Computed values

Zn<sub>4</sub>Te<sub>2</sub>SSe in #38 | TASK | calculated direct band gap: 2.255 eV
GeSi<sub>5</sub>N<sub>8</sub> in #6, -3% isotropic strain within the (001) plane | GFN1-xTB (tight binding) | orientationally averaged effective hole mass (harmonic average): 2.006 m₀ | strain energy: 21.59 meV/atom | average in-plane stress (σ<sub>xx</sub> + σ<sub>yy</sub>)/2 (tensile > 0): -10.19 GPa
Sb<sub>2</sub>Br<sub>2</sub>ClI<sub>3</sub>, atomically thin sheet | MS2 (remark: doubtful: it includes the strain energy of another functional's geometry) | enthalpy of formation: -0.58 eV/atom
wurtzite GaN, +3% isotropic strain within the (0001) plane | PET-OMAD-S (machine-learned potential) | volume: 11.9 Å³/atom [lab value: unstrained GaN (P63mc): volume 11.52 Å³/atom (diffraction)]
Ba<sub>3</sub>B<sub>2</sub>As<sub>4</sub> in #19, pressurized to 4 GPa | PBEsol | calculated direct band gap: 0.967 eV
Ge<sub>11</sub>C<sub>3</sub> in #8 | PET-OMAD-S (machine-learned potential) | isotropic shear modulus μ (Hill approximation): 57.34 GPa | E<sub>VRH</sub>: 143.2 GPa | Poisson's ratio (Voigt–Reuss–Hill average): 0.249 | theoretical Vickers hardness (H<sub>v</sub>, empirical model): 8.658 GPa | longitudinal sound speed in the polycrystalline material: 5.499 km/s | v<sub>t</sub> (polycrystal): 3.179 km/s
MgGeN2 in R-3m, +2% biaxial strain in the (0001) plane, other dimensions held | PBE | mean clamped-ion dielectric constant: 6.450 | directionally averaged long-wavelength refractive index: 2.540 | optical birefringence (extraordinary minus ordinary): -0.238
Ru<sub>2</sub>FeV in #225 | WC | net magnetic moment μ: 1.02 μB per atom
β-MgCl2 in P-3m1 | GW (G₀W₀@PBE) | calculated direct band gap: 8.114 eV [lab value: MgCl2 (R-3m): band gap 9.2 eV]
Ag<sub>2</sub>VGeO<sub>5</sub> in #129 | PBE+U | net magnetic moment μ: 0.11 μB per atom
HfZrSSe<sub>3</sub> in #156, -0.75% isotropic strain within the (0001) plane | HSE06 | calculated electronic band gap: 0.78 eV
zinc-blende AlP in #216, (111) plane strained biaxially by +1.6%, remaining dimensions unchanged | WC | orientationally averaged effective hole mass (harmonic average): 0.335 m₀
C15 ZrZn<sub>2</sub> in #227, pressurized to 2.5 GPa | PBEsol | cell length a: 7.237 Å | density ρ: 7.780 g/cm3 | avg. NN distance r<sub>NN</sub>: 2.706 Å | shortest center-to-vertex distance in the Zr coordination polyhedron: 3.000 Å | distance from Zr to its farthest first-shell neighbor: 3.134 Å | volumetric strain: -2.005 % [lab value: ZrZn2 (MgCu2 type, Fd-3m) at ambient pressure: a = 7.381 Å; ZrZn2 (cubic, Fd-3m) at ambient pressure: density 7.16 g/cm³]
La<sub>2</sub>Pd<sub>2</sub>ZnSn in #7, -1.2% isotropic strain within the (100) plane | RPBE | average DOS within approximately ±0.4 eV of the Fermi level: 0.690 states/eV per atom
rock-salt YSe in Fm-3m, +2.4% biaxial strain in the (001) plane, other dimensions held | PBEsol (remark: without LO-TO splitting) | highest optical phonon frequency at Γ: 214 cm-1
rock-salt TiN in Fm-3m, +1% uniaxial strain along [001] | LDA | volume: 9.2 Å³/atom [lab value: unstrained TiN (Fm-3m): volume 9.51 Å³/atom (diffraction)]